{"formula": "ZrN", "sg": "P63/mmc", "case": "started as NiAs type", "xc": "MACE-MPA-0 (machine-learned potential)", "formation energy [eV per atom]": -1.4, "lab value": "ZrN (Fm-3m): formation enthalpy = -365.3 kJ/mol (298 K, NIST-JANAF thermochemical tables)"}
{"formula": "Tl3CrF6", "sg": "Fm-3m", "xc": "PBE+U", "formation energy [eV per atom]": -2.5}
{"formula": "HfVN2", "sg": "P-6m2", "xc": "PBE", "formation energy [eV per atom]": -1.2}
{"formula": "PbTi2SnSe6", "sg": "P4/mmm", "xc": "PBE", "formation energy [eV per atom]": -0.5}
{"formula": "Li2Co3NbO8", "sg": "R-3m", "xc": "PW91", "remark": "doubtful: it includes the strain energy of another functional's geometry", "formation energy [eV per atom]": -1.7}
{"formula": "Fe2Co3Pt3", "sg": "Pmmm", "xc": "MACE-MPA-0 (machine-learned potential)", "formation energy [eV per atom]": -0.1}
{"formula": "ZrTi2N3", "sg": "P-3m1", "xc": "r2SCAN", "remark": "doubtful: it includes the strain energy of another functional's geometry", "formation energy [eV per atom]": -1.9}
{"formula": "cubic K3Bi", "sg": "Fm-3m", "xc": "PBEsol", "formation energy [eV per atom]": -0.4, "lab value": "K3Bi (P63/mmc): formation enthalpy = -226.5 kJ/mol"}